DFT results

Pb$_{2}$SbNbO$_{6}$ (space group Amm2) was studied in PBE, where its theoretical VBM–CBM gap equals 1.9 eV.
Within HSE06@PBE, cesium strontium chloride (space group Cmcm) (biaxially strained by +1.5% in the (100) plane) is found to have a theoretical VBM–CBM gap of 6.7 eV.
A 2D slab of MoNbS$_{3}$Se (in-plane strain: +0.5%, biaxial) was studied in GFN1-xTB (tight binding), where its theoretical VBM–CBM gap equals 0.0 eV.
anatase-type zirconium(IV) oxide (space group I4$_{1}$/amd) (uniaxial strain ∥ [001]: -2.25%) was studied in GW (G₀W₀@PBEsol), where its theoretical VBM–CBM gap equals 5.6 eV. Measurements on unstrained ZrO2 (phase not stated) find a band gap of 5.8 eV (indirect).
Ga$_{5}$ScN$_{6}$ (space group Cm) was studied in LDA, where its theoretical VBM–CBM gap equals 2.0 eV.
Within PBEsol, WZ aluminium arsenide (using the GaAs cell parameters) is found to have a theoretical VBM–CBM gap of 1.7 eV. Experimentally, unstrained AlAs (zinc blende, F-43m) has a band gap of 2.15 eV (300 K, indirect).
Within PBEsol, YPdIn (space group F-43m) is found to have a theoretical VBM–CBM gap of 0.0 eV.
Within r2SCAN, Sn$_{2}$Au$_{7}$Rb$_{4}$ (space group R$\bar{3}$m) (uniaxial strain ∥ [0001]: +0.75%) is found to have a theoretical VBM–CBM gap of 0.0 eV.
Ga$_{3}$In$_{3}$PAs$_{5}$ (space group Pmm2) (uniaxial strain ∥ [001]: +1.5%, transverse dimensions constant) was studied in PBEsol0, where its theoretical VBM–CBM gap equals 1.4 eV.
Within PBEsol, a 2D slab of plumbous oxide (using the SnO cell parameters) is found to have a theoretical VBM–CBM gap of 3.2 eV.
CoPtSi$_{2}$ (space group Pmc2$_{1}$) (uniaxial strain ∥ [100]: +2.4%) was studied in PBE, where its theoretical VBM–CBM gap equals 0.0 eV.
ordered MoS$_{0.5}$Se$_{1.5}$ (space group P3m1) ((0001) biaxial strain, ε$_{∥}$ = +1.5%, ε$_{⊥}$ = 0) was studied in GW (G₀W₀@PBE), where its theoretical VBM–CBM gap equals 1.0 eV.
CaBSnN (space group P4/nmm) was studied in LAK, where its theoretical VBM–CBM gap equals 0.0 eV.
Within GW (G₀W₀@PBEsol), ZrHfSi$_{2}$N$_{4}$O$_{2}$ (space group P1) (using the HfGeSi$_{2}$N$_{4}$O$_{2}$ cell parameters) is found to have a theoretical VBM–CBM gap of 4.8 eV.
ordered In$_{0.5}$Al$_{0.5}$Sb (space group R3m) was studied in PBE+D3, where its theoretical VBM–CBM gap equals 0.3 eV.
Within HSE06@PBE, HgCdBr$_{2}$I$_{2}$ (space group P$\bar{4}$m2) is found to have a theoretical VBM–CBM gap of 2.1 eV.
Within revTPSS, Ni$_{9}$PtFe$_{2}$ (space group P4/mmm) (biaxially strained by +4.5% in the (100) plane) is found to have a theoretical VBM–CBM gap of 0.0 eV.
Within HSE06@PBE, matlockite PbFCl (pressurized to 2 GPa) is found to have a theoretical VBM–CBM gap of 4.4 eV. Measurements on PbFCl (P4/nmm) at ambient pressure find a band gap of 5.2 eV (single crystal, reflection spectroscopy).
Hg3Zn3SeTe5 (space group P3m1) (+1.5% biaxial strain in the (0001) plane) was studied in HSE06, where its theoretical VBM–CBM gap equals 0.6 eV.
ZrSi$_{5}$N$_{8}$ (space group Pm) (biaxially strained by -0.8% in the (100) plane) was studied in WC, where its theoretical VBM–CBM gap equals 2.5 eV.
WCrO6 (space group P4mm) (on the lattice of WMoO6) was studied in PBE (remark: doubtful: the gap is so narrow that the bands may be crossed or inverted), where its theoretical VBM–CBM gap equals 0.0 eV.
Within HSE06+D3(BJ), Ag3VO4 (space group I-42m) is found to have a theoretical VBM–CBM gap of 2.0 eV.
MnMgF$_{4}$ (space group Cmmm) (uniaxial strain ∥ [010]: +3%) was studied in HSE06, where its theoretical VBM–CBM gap equals 5.1 eV.
neodymium oxyselenide (space group P$\bar{3}$m1) ((0001) biaxial strain, ε$_{∥}$ = +2%, ε$_{⊥}$ = 0) was studied in PBEsol, where its theoretical VBM–CBM gap equals 0.0 eV.